| Formula | Space group | System | Theory | Remark | Result | observed |
|---|---|---|---|---|---|---|
| rhombohedral AlGaN2 | No. 160 | - | PBEsol | - | calculated VBM–CBM gap 2.51 eV | - |
| HfTe2 | P63mc | at 6 GPa | N12 | - | DOS near EF (about ±0.2 eV) 0.337 states/eV per atom | - |
| Al3Pt | Pm-3m | - | RPA@PBEsol | doubtful: it includes the strain energy of another functional's geometry | E_f -0.46 eV/atom | - |
| CdI2-type silicon(IV) sulfide | - | (0001) in-plane biaxial strain of +1.5% | BEEF-vdW | - | average volume per atom 20.1 A^3/atom | unstrained SiS2 (I-42d): volume 21.34 Å³/atom (diffraction) |